DFT results

We ran r2SCAN meta-GGA on LiBe2Zn2P3 (space group #166) and found that its calculated E_g is 0.17 eV. When LuNbN2 (space group #194) is calculated with r2SCAN+rVV10, the calculated E_g is 0.29 eV. We ran r2SCAN meta-GGA on LiOs2Be7Si2 (space group #160) and found that its calculated E_g is 0.00 eV. Experimentally, BP (zinc blende, F-43m) has a band gap of 2.0 eV. We ran HSE06 hybrid DFT on wurtzite boron monophosphide and found that its calculated E_g is 1.70 eV. We ran GW (G0W0 from r2SCAN) on GaOCl (space group Pca21) and found that its calculated E_g is 6.04 eV. When ZrRuB3 (space group #63) is calculated with DFT (PBEsol), the calculated E_g is 0.00 eV. We ran HSE06 hybrid DFT on ZrAsBr (space group #59) and found that its calculated E_g is 0.52 eV. We ran GW (G0W0 from r2SCAN) on Cs2TeI4 (space group #123) (start: r²SCAN) and found that its calculated E_g is 2.86 eV. We ran r2SCAN meta-GGA on BaIn2Al2 (space group I4/mmm) and found that its calculated E_g is 0.00 eV. When CsBCl4 (space group #141) is calculated with r2SCAN+rVV10, the calculated E_g is 5.53 eV. We ran HSE06 hybrid DFT on SbBO3 (space group #161) and found that its calculated E_g is 4.66 eV. When GaPSeS3 (space group #14) is calculated with DD-RSH-CAM with spin-orbit coupling, the calculated E_g is 3.56 eV. Measurements on Zr2Rh (I4/mcm) find a band gap of 0 eV (a metal, no gap). When Zr2Rh (space group P6222) is calculated with DFT (PBEsol), the calculated E_g is 0.00 eV. When tetrarooseveltite (bismuth orthoarsenate) is calculated with HSE06 hybrid DFT, the calculated E_g is 4.38 eV. When Tl2SnSb2Se6 (space group #147) is calculated with HSE06 hybrid DFT, the calculated E_g is 1.09 eV. When Li2GeTe2 (space group #31) is calculated with HSE06 hybrid DFT, the calculated E_g is 1.22 eV. When BiOAt (space group #62) is calculated with HSE06 hybrid DFT, the calculated E_g is 2.04 eV. We ran HSE06 hybrid DFT on PbWO3(TeO3) (space group #8) and found that its calculated E_g is 3.39 eV. We ran HSE06 hybrid DFT on AgCu2TaS4 (space group #111) and found that its calculated E_g is 2.78 eV. When Na3Cu3As2 (space group #166) is calculated with r2SCAN meta-GGA, the calculated E_g is 0.45 eV. When CsP2 (space group #11) is calculated with r2SCAN meta-GGA, the calculated E_g is 0.00 eV. When BaTeS3 (space group #11) is calculated with HSE06 hybrid DFT, the calculated E_g is 2.50 eV. When Cu2MgTe2 (space group #164) is calculated with HSE06 hybrid DFT, the calculated E_g is 1.01 eV. When RbKPb2O3 (space group #155) is calculated with HSE06 hybrid DFT, the calculated E_g is 2.59 eV. When BaRhH2 (space group P4/mmm) is calculated with r2SCAN+rVV10, the calculated E_g is 0.00 eV. We ran HSE06 hybrid DFT on glaserite tripotassium sodium disulfate and found that its calculated E_g is 7.26 eV. In experiments on As2Se3 (amorphous), the optical gap is 1.75 eV (approximate). When As2Se3 (diarsenic triselenide) (space group #166) is calculated with HSE06 hybrid DFT, the calculated E_g is 0.88 eV. When ZrSe2 (P-3m1) is measured, the band gap is 1.12 eV (single crystal, optical absorption). We ran r2SCAN+D4 on CdI2-type zirconium(IV) selenide and found that its calculated E_g is 0.70 eV. We ran HSE06 hybrid DFT on LiCrSe2 (space group #141) and found that its calculated E_g is 0.00 eV. When KN3 (space group P4/mmm) is calculated with DD-RSH-CAM, the calculated E_g is 7.32 eV. We ran DD-RSH-CAM with spin-orbit coupling on RbSeH (space group #129) and found that its calculated E_g is 4.48 eV. We ran HSE06 hybrid DFT on BaAg2O4 (space group #88) and found that its calculated E_g is 2.55 eV.